K₂ORb₆ (No. 139) | r2SCAN+rVV10 | theoretical band-gap energy: 0.00 eV
AsNaS₂ (No. 15) | HSE06 | theoretical band-gap energy: 2.06 eV [measured: AsNaS2 (P21/c): band gap 2.23 eV]
sodium telluride (No. 225) | r2SCAN+rVV10 | theoretical band-gap energy: 2.64 eV
NaP₂S₆Sb (No. 4) | G0W0 with spin-orbit coupling | theoretical band-gap energy: 3.41 eV